Compound  Symmetry  Method  Room-temperature resistivity [uOhm cm]  experiment
titanium monosilicide  Cmcm  r²SCAN  17.0  TiSi (Pnma): resistivity = 63 μΩ cm (298 K)
B2 YTl  -  r²SCAN  35.0  -
TaMn2B4  Immm  GGA-PBEsol  12.0  -
MgPdAgIn  F-43m  r²SCAN  6.2  -
CuAu-I-type platinum manganese  -  GGA-PBEsol  11.0  resistivity = 21 μΩ cm (polycrystal, 300 K)
CuInSn  F-43m  PBEsol + spin-orbit coupling  7.7  -
BaSn  Cmcm  PBEsol + spin-orbit coupling  68.0  -
NbVP  Pnma  r²SCAN  37.0  -
Er2CdGe2  P4/mbm  r²SCAN  37.0  -
Hf2C  Fd-3m  r²SCAN  30.0  -
LuPtIn  P-62m  r²SCAN  35.0  -
alpha2-trititanium aluminide  -  r²SCAN  51.0  resistivity = 210 μΩ cm
BaIn  Cmcm  r²SCAN  67.0  -
Cu6ZnGa  P-6m2  r²SCAN  4.5  -
LaMgPt4  F-43m  PBEsol + spin-orbit coupling  47.0  -
Sc3PtZn2  P-3m1  PBEsol + spin-orbit coupling  55.0  -
Y3Ir2In3  P-62m  r²SCAN  54.0  -
Ti6Sn2As  P-62m  r²SCAN  57.0  -
SrPt3Al2  P6/mmm  PBEsol + spin-orbit coupling  13.0  -
cubic Laves phase LaIr2  -  r²SCAN  54.0  -
AlB2-type titanium diboride  -  r²SCAN  6.7  resistivity = 7 μΩ cm
α-Ce  Fm-3m  PBEsol + spin-orbit coupling  16.0  Ce (fcc, Fm-3m): resistivity = 81 μΩ cm
Sc3PtGa5  P-62m  r²SCAN  28.0  -
Ta5Al3C  P63/mcm  PBEsol + spin-orbit coupling  69.0  -